DFT results

Calculations on the point defect Ni_{Sn} in herzenbergite (SnS) (1 in every 16 substituted) with HSE yield a substitution energy of 0.24 eV.
With GGA-PBEsol, we obtain for Sc5SiS4 (I4/m) a C33 of 246.5 GPa, a C44 of 43.56 GPa, a highest Γ-point phonon frequency of the simulation cell of 396.7 cm-1, a Hill-averaged Poisson ratio of 0.245, a longitudinal sound velocity vl (polycrystalline) of 7.175 km s⁻¹ and a polycrystalline transverse sound velocity of 4.169 km s⁻¹.
Calculations on the neutral point defect Vac_{Se} (site 5 of 6) in TlYP2Se6 (P21) (40-atom simulation cell) with r²SCAN yield an average nearest-neighbor outward relaxation at the defect site of -0.285 Å and a maximum change in position of a host atom of 0.310 Å.
With r²SCAN, we obtain for the (100) surface of Pb3Sn2SeTe4 (Imm2) (4.5 Å film) a surface energy γ of 0.20 J m⁻².
In experiments on CoFe2Ge (F-43m), the saturation moment per atom is 1.25 μB (polycrystal, 5 K, SQUID magnetometry at 5 T). With GGA-PBEsol, we obtain for inverse Heusler CoFe2Ge a net magnetization of 1.25 μ_B/atom.
With r²SCAN, we obtain for the (0001) surface of Sc2Te3 (R-3c) (13.2 Å film) a surface energy γ of 0.04 J m⁻².
Calculations on the neutral point defect Vac_{In} in ordered In0.5Al0.5O (R-3m) (28-atom cell, μi = μi(pure element)) with HSE (remark: doubtful: it includes the strain energy of another functional's geometry) yield a formation energy of 2.98 eV.
With GGA-PBEsol, we obtain for Ir3Ti2Sc2 (C2/m) a D(E) averaged from about 0.4 eV below to about 0.4 eV above EF of 0.483 states/eV per atom.
With r2SCAN+D3(BJ), we obtain for TiHf2Se4Te2 (Cm) an average layer spacing d_avg of 6.434 Å.
With HSE, we obtain for a (100) slab of InPt2Ca2 (C2/c) (19.3 Å thick) (remark: doubtful: it includes the strain energy of another functional's geometry) a surface energy γ of 1.05 J m⁻².
Calculations on Ta substituting for Nb in NbIr2Rh (P4/mmm) (25% Ta) with HISS (remark: doubtful: the k-mesh, or the interpolation on it, may be too coarse) yield a D(E) averaged from about 0.4 eV below to about 0.4 eV above EF of 0.231 states/eV per atom.
With GGA-PBEsol, we obtain for Ge substituting for Al (site 2 of 3) in MoAl5 (P6322) (1 in 30) a substitution energy of 0.33 eV.
With r²SCAN, we obtain for Ge substituting for Sb in Y3Cu3Sb4 (I-43d) (1 in 16) a substitution energy of 0.90 eV.
Calculations on CuLa3SiS7 (P63) with HSE (remark: doubtful: it includes the strain energy of another functional's geometry) yield an enthalpy of formation of -1.84 eV per atom.
With PBEsol+DMFT, we obtain for a 2D slab of SnV2ZrSe8 (C2) (number of layers: 2) a largest persistent d-electron local moment in the paramagnet of 1.089 μB, a largest equal-time local magnetic moment of any d shell of 2.021 μB and an effective mass enhancement of 1.876.
Calculations on SnZrGe2Si4O16 (Cm) with r²SCAN yield a direction-averaged hole mass mh (harmonic mean) of 1.525 mₑ and a formation energy referenced to the Pm phases of SnGeSi2O8 and ZrGeSi2O8 of 3.685 meV atom⁻¹.